Simulation summary

8H-zinc sulfide (+2.4% biaxial strain in the (11-20) plane) was studied in HSE06 hybrid DFT, where its calculated minimum direct band gap equals 3.020 eV, its ΔE vs. the undeformed cell equals 8.934 meV per atom and its average in-plane stress (tensile positive) equals 3.150 GPa. Experiment gives unstrained ZnS (8H, P63mc) a band gap of 3.83 eV.
Within HSE06 hybrid DFT, Cs₃PSeS₂ (Cm) (Cm order with 67% unlike pairs) is found to have a calculated energy band gap of 3.19 eV.
monoclinic yttrium niobate was studied in GGA-PBEsol (remark: doubtful), where its CBM effective mass equals 1.33 m0.
COTe (R3m) (+2% uniaxial strain along [11-20]) was studied in optB88-vdW (remark: doubtful: the differences between the cells may be largely numerical noise or rounding), where its softest optical mode frequency at q = 0 (negative if unstable) equals 70.61 cm^-1.
α-tetrathiafulvalene (C₆H₄S₄) (P2₁/c) was studied in r²SCAN+D4, where its directional harmonic mean hole mass ⟨1/m_h*⟩⁻¹ equals 2.093 m0.
Ti3Ru5Al2 (P4/mmm) was studied in SevenNet-0 (machine-learned potential) (remark: without LO-TO splitting), where its highest optical phonon frequency at Γ equals 335 cm^-1.
ZnCuAgSiTe₄ (I-4) was studied in GGA-PBEsol, where its G_VRH equals 20.96 GPa, its Young's modulus (Voigt–Reuss–Hill average) equals 55.59 GPa, its C11 equals 70.71 GPa, its C12 equals 42.54 GPa, its C13 equals 45.24 GPa and its C33 equals 72.11 GPa.
HgCsAs₃O₆ (R3) was studied in mBJ, where its CBM effective mass equals 1.28 m0.
Within EAM (force field), CuMg₂ (P-3m1) is found to have a cell volume per atom of 19.3 A^3/atom. Experiment gives CuMg2 (Fddd) a volume of 18.22 Å³/atom (diffraction).
ZnHgCd₂Se₄ (Ima2) was studied in HSE06 hybrid DFT, where its total-energy difference E − E(ordered Amm2) equals -0.891 meV per atom.
Within HSE06 hybrid DFT, LaN₂ (Fm-3m) is found to have a N(E) within ~0.2 eV of E_F of 1.085 states/eV per atom and a ⟨v_F⟩ of 3.954 10⁵ m/s.
Within GGA-PBEsol, BaCaMn4As4 (Pm) (-1% biaxial strain in the (001) plane) is found to have a cell volume per atom of 18.6 A^3/atom.